With DFT-HSE06, we obtain for a neutral Fe vacancy defect (site 2 of 5) in Ni₂Pt₃Fe₇ in P2/m, #10 (supercell of 24 atoms) (remark: doubtful: the cells may be in different spin or electronic states, so their differences needn't come from the stated change) a density of states N(E) averaged over approximately E_F ± 0.4 eV of 0.331 states/eV per atom, a near-E_F spin polarization of -48.57 %, a total spin magnetic moment of the cell of 46.51 μB and a maximum local spin moment of 3.459 μB.
With MACE-MPA-0 (machine-learned potential), we obtain for a neutral Se vacancy defect (site 3 of 4) in ReWNb₂Se₈ in Pmm2, #25 (relative to the pure elements, supercell of 24 atoms) (remark: doubtful: it includes the strain energy of another functional's geometry) a ΔE_f of 2.21 eV.
Calculations on a neutral Pd vacancy (next to 12 Pd) in Pd7Ni in Fm-3m (32-atom cell, Ni-rich) with MACE-MPA-0 (machine-learned potential) yield a ΔE_f of 1.26 eV.
With DFT-r2SCAN, we obtain for Pt on the Ag site in AgPd₅P in P4/mmm, #123 (1 out of 4) a substitutional energy of 0.04 eV.
Calculations on the (010) surface of GeSe in Imm2 (15.8 Å film) with DFT-HSE06 yield an E_vac − E_CBM of 4.24 eV. When GeSe (Pnma) is measured, the electron affinity is 4.27 eV (ionisation energy less the band gap).
With DFT (LDA), we obtain for SnKCsF₆ in P3m1, #156 an E_f of -2.95 eV atom⁻¹.
Calculations on a neutral Ni vacancy defect (5-fold site) in Ni₃La₂MgSb₄ in P4̄m2, #115 (relative to the pure elements, supercell of 30 atoms) with DFT-PBEsol yield a ΔE_f of 0.47 eV.
With r2SCAN+SOC, we obtain for a (112̄0)-oriented surface of HfBaAs₂ in R3̄m, #166 (8.0-Å-thick slab) an IP of 3.47 eV.
With DFT-HSE06, we obtain for a neutral Ni vacancy defect in Al₃NiMg₂ in P6₃/mmc, #194 (relative to the pure elements, supercell of 36 atoms) (remark: doubtful: it includes the strain energy of another functional's geometry) a ΔE_f of 2.50 eV.
Calculations on a (110)-oriented surface of CsCl₂ in I4/mmm, #139 (10.0-Å-thick slab) with DFT-PBEsol yield an IP of 5.88 eV.
With DFT-r2SCAN, we obtain for RuMgO₄ in P2/c, #13 a lattice parameter along the a axis of 4.522 Å, a unit-cell edge length b of 5.599 Å, a c-axis length of 5.039 Å, a mass per unit volume of 4.933 g cm⁻³, a mean nearest-neighbour distance of 1.888 Å and a cell angle beta (conventional cell) of 92.13 °.
With DFT-HSE06, we obtain for B on the Ga site (site 2 of 4) in AlGa₄InP₆ in Pmm2, #25 (1 out of 8) a theoretical largest gap near E_F of 1.829 eV and a theoretical highest occupied to lowest unoccupied eigenvalue gap of 1.829 eV.
With TM, we obtain for a neutral Pt vacancy defect in Al₃Pt₂La in P6/mmm, #191 (relative to the pure elements, supercell of 36 atoms) (remark: doubtful: it includes the strain energy of another functional's geometry) a ΔE_f of 2.43 eV.
With PET-OMat-S (machine-learned potential), we obtain for Ta3NbS8 in Imm2 (remark: doubtful: it includes the strain energy of another functional's geometry) an E_f of -1.04 eV atom⁻¹.
Calculations on NiCuLaGe₂ in I4̄m2, #119 with WC yield a density of states N(E) averaged over approximately E_F ± 0.2 eV of 0.461 states/eV per atom.
With DFT-r2SCAN, we obtain for Sc4GaC2Bi in P-6m2 a density of states N(E) averaged over approximately E_F ± 0.4 eV of 0.326 states/eV per atom.
Calculations on NiTa₂Ge in P2₁/m, #11 with DFT-r2SCAN yield a theoretical VBM–CBM gap of 0.00 eV.
With DFT-PBEsol, we obtain for La₈N₂P₄BiSb in Amm2, #38 a mass per unit volume of 5.960 g cm⁻³, a mean nearest-neighbour distance of 2.682 Å, a lattice parameter along the a axis of 14.59 Å, a unit-cell edge length b of 4.200 Å, a c-axis length of 14.50 Å and a mean nearest-neighbour (NN) distance of bismuth for a coordination number of 6 of 3.432 Å.
With DFT-PBEsol, we obtain for the (110) surface of Ta2VFe in P4/mmm (8.7 Å film) a density of states N(E) averaged over approximately E_F ± 0.2 eV of 1.094 states/eV per atom, a near-E_F spin polarization of 11.60 % and a maximum local spin moment of 0.577 μB.
Calculations on a neutral Ni vacancy defect (7-fold site) in Ni₃SrSi₂ in P6₃/mmc, #194 (relative to the pure elements, supercell of 36 atoms) with r2SCAN+rVV10 yield a ΔE_f of 1.41 eV.
With PET-MAD-S 1.6 (machine-learned potential), we obtain for Al₇Mg₂Ca₃ in C2/m, #12 a lowest zone-center optical phonon frequency (negative if imaginary) of 100.1 cm-1.
Calculations on a neutral In vacancy defect (site 2 of 2) in AlIn₂Sc₄N₇ in Cm, #8 (supercell of 42 atoms) with rev-vdW-DF2 (remark: doubtful: the moment doesn't fit the electron count, so bands are partly filled on this k-mesh) yield a theoretical largest gap near E_F of 1.122 eV and a theoretical highest occupied to lowest unoccupied eigenvalue gap of 0.000 eV.
With OFR2, we obtain for NbZrHf₂S₈ in P3m1, #156 a density of states N(E) averaged over approximately E_F ± 0.4 eV of 0.233 states/eV per atom.
Calculations on Ag₂Nb₃ in Fmmm, #69 with DFT-HSE06 yield a density of states N(E) averaged over approximately E_F ± 0.4 eV of 0.516 states/eV per atom.